Compound	Space group	Case	lab value	Theory	Remark	Result
NiZrSi	P4/nmm	-	-	DFT-HSE06	-	electronic DOS in a window of about ±0.2 eV centered on the Fermi energy 0.385 states/eV per atom
orthorhombic CsO₄I	-	(001) surface plane, 21.6 Å thick layer	-	DFT-PBEsol	-	surface energy γ 0.1 J m-2
CdMgSTe	Pmm2	Sb_Te defect, sublattice concentration 1/8	-	DFT-PBEsol	doubtful	total spin magnetic moment of the cell 0.254 μB; largest local spin magnetic moment μ_spin 0.070 μB
AlB2-type NbB₂	P6/mmm	N_B defect, sublattice concentration 1/16	-	DFT-PBEsol	-	electronic DOS in a window of about ±0.4 eV centered on the Fermi energy 0.367 states/eV per atom
Nb2VS6	P-31m	-	-	HSE06+D3(BJ)	-	net spin moment 0.2 μ_B/atom
AlTi₂	Pnma	(100) surface plane, 10.2 Å thick layer	-	DFT (LDA)	-	electron work function 3.9 eV
Co₂Fe	P3̄m1	(112̄0) surface plane, 7.9 Å thick layer	-	PET-OMat-S (machine-learned potential)	-	surface energy γ 2.2 J m-2
YSc3In2N6	C2	neutral N vacancy (site 3 of 3), 36-atom cell, from the pure elements	-	DFT-HSE06	doubtful: it includes the strain energy of another functional's geometry	defect formation energy 3.4 eV
ordered InP₀.₅Sb₀.₅	I4̄2d	(110) surface plane, 6.6 Å thick layer	-	HISS	doubtful: it includes the strain energy of another functional's geometry	surface energy γ 0.6 J m-2
TaWMo4Al2	R-3m	(11-20) surface, 4.4 Å film	-	EAM (force field)	-	surface energy γ 1.6 J m-2
V2In	I4/mmm	(110) surface, 4.5 Å film	-	DFT-PBEsol	-	electron work function 4.6 eV
Bi3TaO7	C2221	neutral Ta vacancy, 44-atom cell, from the pure elements	-	DFT-HSE06	doubtful: it includes the strain energy of another functional's geometry	defect formation energy 14.3 eV
Mo₃TiTe₈	Cm	Mo_Te⁰ defect (site 1 of 4), 24 atoms per supercell, pure elements as reference	-	MACE-MPA-0 (machine-learned potential)	doubtful: it includes the strain energy of another functional's geometry	defect formation energy 3.4 eV
Al₆Cu₃Ir	P3m1	(112̄0) surface plane, 8.3 Å thick layer	-	DFT-PBEsol	-	surface energy γ 1.5 J m-2
PtCo₂Ir	R3̄m	(112̄0) surface plane, 4.0 Å thick layer	-	SOGGA	-	net spin moment 1.1 μ_B/atom
ZnLiKTe₂	C2/m	(100) surface plane, 18.0 Å thick layer	-	DFT-PBEsol	-	ionization potential 4.2 eV
ScRuGa5	P4/mmm	neutral Sc vacancy, 28-atom cell	-	r2SCAN+D3(BJ)	-	electronic DOS in a window of about ±0.4 eV centered on the Fermi energy 0.378 states/eV per atom
Ta₂PtSe₆	C2/m	isolated sheet, 2 layers thick	-	r2SCAN+rVV10	doubtful	electron work function 5.2 eV
Rh₂CaB₂	Fddd	(010) surface plane, 4.6 Å thick layer	-	rMS-RPBEl	-	electron work function 4.0 eV
EuRbS₂	R3̄m	(112̄0) surface plane, 4.1 Å thick layer	-	DFT-PBEsol	-	mean NN distance 2.792 angstrom; vertical distance between the film's topmost and bottommost nuclei 2.458 angstrom; shortest interatomic contact 2.637 angstrom
Fe₅Si	P3̄m1	(101̄0) surface plane, 13.6 Å thick layer	-	MACE-MPA-0 (machine-learned potential)	-	surface energy γ 2.6 J m-2
pyrite-type RuS2	Pa-3	-	volume 14.72 Å³/atom (diffraction)	DFT-r2SCAN	-	atomic volume 15 Å^3/atom
Pt5Pd3	P4/mmm	(110) surface, 3.9 Å film	-	r2SCAN+rVV10	doubtful: it includes the strain energy of another functional's geometry	surface energy γ 2.4 J m-2
Cd₃MgSSe₃	Cm	(010) surface plane, 10.6 Å thick layer	-	DFT-r2SCAN	-	EA 4.0 eV